When calcium hexafluoroplatinate [R-3] is calculated with r2SCAN meta-GGA, the c-axis lattice parameter is 14.87 Å. Experiment gives it a = 5.24, c = 14.78 Å (diffraction). When K2NaPb2Cl8 [P-1] is calculated with r2SCAN meta-GGA (remark: doubtful: two programs disagree under PBEsol), the c-axis lattice parameter is 8.761 Å. We ran r2SCAN meta-GGA on Ga substituting for Ti in Ti3Se4 [P63/m] (16.7% Ga) and found that its c-axis lattice parameter is 3.626 Å, its mean dopant-site bond length (CN = 6) is 2.777 Å and its ΔV/V (per-atom volumes) is 8.452 %. When the Si_Bi defect in indium bismuthide [P4/nmm] (with 25% silicon) is calculated with DFT (PBEsol), the c-axis lattice parameter is 4.974 Å, the mean dopant-site bond length (CN = 4) is 2.824 Å and the ΔV/V (per-atom volumes) is -4.211 %. We ran r2SCAN meta-GGA on the Cd_Bi defect (5-fold site) in HP-bismuth(III) oxide (with 12.5% cadmium) and found that its c-axis lattice parameter is 6.005 Å, its mean dopant-site bond length (CN = 5) is 2.292 Å and its ΔV/V (per-atom volumes) is -0.849 %. When the Be_Bi defect in lanthanum bismuth oxide (La2BiO2) [I4/mmm] (substituted fraction x = 1/5) is calculated with r2SCAN meta-GGA, the c-axis lattice parameter is 13.92 Å, the mean dopant-site bond length (CN = 20) is 4.036 Å and the ΔV/V (per-atom volumes) is -0.227 %. We ran HSE06 hybrid DFT on the S_F defect (4-fold site) in rubidium potassium manganese fluoride (Rb2KMnF6) [I4/m] (substituted fraction x = 1/18) and found that its c-axis lattice parameter is 8.817 Å, its mean shortest interatomic distance from the doping site is 2.198 Å and its ΔV/V (per-atom volumes) is 4.120 %. We ran r2SCAN+D3(BJ) on the Se_V defect (4-fold site) in β-vanadium(V) oxide [P21/m] (substituted fraction x = 1/8) (remark: doubtful) and found that its c-axis lattice parameter is 7.168 Å. When Bi substituting for Nb in Nb3Te4 [P63/m] (1 in 12) is calculated with r2SCAN meta-GGA, the c-axis lattice parameter is 3.724 Å, the mean dopant-site bond length (CN = 8) is 3.123 Å and the ΔV/V (per-atom volumes) is 4.323 %. When copper(I) hexafluoroantimonate [P-31c] is calculated with r2SCAN meta-GGA, the c-axis lattice parameter is 9.753 Å. When NiSe4S2F2 [Cm] is calculated with rev-vdW-DF2 (remark: doubtful), the c-axis lattice parameter is 4.077 Å. We ran r2SCAN+D3(BJ) on the Te_S defect in cinnabar (mercuric sulfide) [P3221] (substituted fraction x = 1/12) and found that its c-axis lattice parameter is 9.616 Å, its mean dopant-site bond length (CN = 2) is 2.642 Å and its ΔV/V (per-atom volumes) is 3.174 %. When the Nb_Si defect in tetragonal yttrium disilicide (substituted fraction x = 1/20) is calculated with r2SCAN meta-GGA, the c-axis lattice parameter is 14.54 Å, the mean dopant-site bond length (CN = 3) is 2.446 Å and the ΔV/V (per-atom volumes) is 2.091 %. We ran r2SCAN+D3(BJ) on the O_Se defect in tetradymite-type Bi2Se2Te (substituted fraction x = 1/14) (remark: doubtful: two programs disagree under rVV10) and found that its c-axis lattice parameter is 29.82 Å. When TaPd2 intermetallic [Immm] is calculated with r2SCAN meta-GGA, the c-axis lattice parameter is 8.439 Å. In experiments on it, a = 2.896, b = 3.79, c = 8.397 Å (diffraction, on the paper's own axes). When Cu substituting for Si in SrRhGeSi2 [I4mm] (1 in 10) is calculated with r2SCAN meta-GGA, the c-axis lattice parameter is 10.31 Å, the mean dopant-site bond length (CN = 4) is 2.587 Å and the ΔV/V (per-atom volumes) is -0.194 %. When Sn substituting for Hf (15-fold site) in Hf3Se [Cmcm] (1 in 18) is calculated with r2SCAN meta-GGA (remark: doubtful), the c-axis lattice parameter is 8.813 Å. When β-arsenic tritelluride [R-3m] is calculated with HSE06+D3 (remark: doubtful: two programs disagree under rVV10), the c-axis lattice parameter is 29.34 Å and the mean spacing of neighbouring layers is 9.780 Å. Experiment gives As2Te3 (R-3m) a = 4.047, c = 29.492 Å (300 K, powder diffraction). We ran r2SCAN meta-GGA on the Bi_Sb defect in mercury antimonide (HgSb2) [P-3m1] (with 16.7% bismuth) (remark: doubtful) and found that its c-axis lattice parameter is 5.684 Å. We ran r2SCAN meta-GGA on the Si_O defect in strontium ruthenium oxide (SrRu2O6) [P-31m] (with 5.56% silicon) and found that its c-axis lattice parameter is 5.083 Å, its mean dopant-site bond length (CN = 2) is 1.635 Å and its ΔV/V (per-atom volumes) is -0.720 %. We ran r2SCAN meta-GGA on the Si_C defect in titanium manganese gallium carbide (TiMnGaC) [P-6m2] (substituted fraction x = 1/8) (remark: doubtful) and found that its c-axis lattice parameter is 12.61 Å and its ΔV/V (per-atom volumes) is 4.703 %. We ran r2SCAN meta-GGA on the W_Sn defect in copper mercury tin telluride (Cu2HgSnTe4) [I-42m] (substituted fraction x = 1/4) (remark: doubtful: two programs disagree under PBEsol) and found that its c-axis lattice parameter is 12.26 Å. We ran DFT (PBEsol) on lead metastannate [P4mm] (remark: doubtful) and found that its c-axis lattice parameter is 4.134 Å. We ran r2SCAN meta-GGA on the Ir_Co defect (site 1 of 5) in Co5NiCu4 intermetallic [P3m1] (with 20% iridium) (remark: doubtful) and found that its c-axis lattice parameter is 20.75 Å and its ΔV/V (per-atom volumes) is 5.107 %.